Simulation summary

* Ca2Ni12P7 (P-6): DFT (r2SCAN) modulus of rigidity (G) 66.9 GPa, modulus of elasticity 177 GPa, Poisson ratio 0.32, theoretical density 6.48 g cm⁻³, bulk modulus B 168 GPa, universal anisotropy factor AU 0.11
* ZrF4·3H2O (P-1): r²SCAN+rVV10 modulus of rigidity (G) 18.7 GPa, modulus of elasticity 48.4 GPa, Poisson ratio 0.30, theoretical density 2.94 g cm⁻³, bulk modulus B 31.7 GPa, universal anisotropy factor AU 2.9 [measured: density = 2.792 g/cm³ (single crystal)]
* Ti12AuGa3 (Pmmm): DFT (r2SCAN) modulus of rigidity (G) 75.9 GPa, modulus of elasticity 189 GPa, Poisson ratio 0.24, theoretical density 6.26 g cm⁻³, bulk modulus B 122 GPa, universal anisotropy factor AU 0.04
* Bi2RhSc6 (P-62m): DFT (r2SCAN) modulus of rigidity (G) 40.2 GPa, modulus of elasticity 102 GPa, Poisson ratio 0.27, theoretical density 6.27 g cm⁻³, bulk modulus B 74.2 GPa, universal anisotropy factor AU 0.13
* B2La3Ni13 (P6/mmm): DFT (r2SCAN) modulus of rigidity (G) 68.3 GPa, modulus of elasticity 178 GPa, Poisson ratio 0.30, theoretical density 8.36 g cm⁻³, bulk modulus B 151 GPa, universal anisotropy factor AU 0.04
* Mg7Bi (Fm-3m): DFT (r2SCAN) modulus of rigidity (G) 20.7 GPa, modulus of elasticity 53.2 GPa, Poisson ratio 0.29, theoretical density 3.36 g cm⁻³, bulk modulus B 41.6 GPa, universal anisotropy factor AU 0.05
* AgInPdSr (R3m): DFT (r2SCAN) modulus of rigidity (G) 21.6 GPa, modulus of elasticity 56.5 GPa, Poisson ratio 0.31, theoretical density 6.87 g cm⁻³, bulk modulus B 44.4 GPa, universal anisotropy factor AU 0.80
* Ga2MgN4Sn (I-42m): DFT (r2SCAN) modulus of rigidity (G) 84.0 GPa, modulus of elasticity 215 GPa, Poisson ratio 0.28, theoretical density 5.59 g cm⁻³, bulk modulus B 163 GPa, universal anisotropy factor AU 1.2
* In2NZr4 (I41/amd): DFT (r2SCAN) modulus of rigidity (G) 57.1 GPa, modulus of elasticity 148 GPa, Poisson ratio 0.30, theoretical density 7.38 g cm⁻³, bulk modulus B 121 GPa, universal anisotropy factor AU 0.60
* CaRu2O6 (Pnma): DFT (r2SCAN) modulus of rigidity (G) 85.5 GPa, modulus of elasticity 216 GPa, Poisson ratio 0.26, theoretical density 5.38 g cm⁻³, bulk modulus B 150 GPa, universal anisotropy factor AU 0.65
* CSiTi3 (Cmcm): DFT (r2SCAN) modulus of rigidity (G) 114 GPa, modulus of elasticity 280 GPa, Poisson ratio 0.23, theoretical density 4.51 g cm⁻³, bulk modulus B 172 GPa, universal anisotropy factor AU 0.58
* Ta4Nb5Au (P4/mmm): DFT (r2SCAN) modulus of rigidity (G) 46.0 GPa, modulus of elasticity 128 GPa, Poisson ratio 0.39, theoretical density 12.8 g cm⁻³, bulk modulus B 189 GPa, universal anisotropy factor AU 0.16
* InPd9Sc2 (P4/mmm): DFT (r2SCAN) modulus of rigidity (G) 53.8 GPa, modulus of elasticity 145 GPa, Poisson ratio 0.35, theoretical density 10.2 g cm⁻³, bulk modulus B 159 GPa, universal anisotropy factor AU 1.5
* Ca4Ga3Zn (Pmm2): DFT (r2SCAN) modulus of rigidity (G) 22.9 GPa, modulus of elasticity 56.8 GPa, Poisson ratio 0.24, theoretical density 3.50 g cm⁻³, bulk modulus B 32.7 GPa, universal anisotropy factor AU 2.6
* sarcopside-type Mg3O8P2: DFT (r2SCAN) modulus of rigidity (G) 60.2 GPa, modulus of elasticity 149 GPa, Poisson ratio 0.23, theoretical density 3.06 g cm⁻³, bulk modulus B 89.6 GPa, universal anisotropy factor AU 0.50 [measured: density = 2.74 g/cm³ (farringtonite, measured specific gravity), bulk modulus = 81.6 GPa (chopinite (Mg-sarcopside), Mg3O8P2-II, powder, 300 K, synchrotron energy-dispersive XRD)]
* Na3Pt10Si5 (R32): DFT (r2SCAN) modulus of rigidity (G) 33.8 GPa, modulus of elasticity 94.3 GPa, Poisson ratio 0.39, theoretical density 11.8 g cm⁻³, bulk modulus B 141 GPa, universal anisotropy factor AU 3.6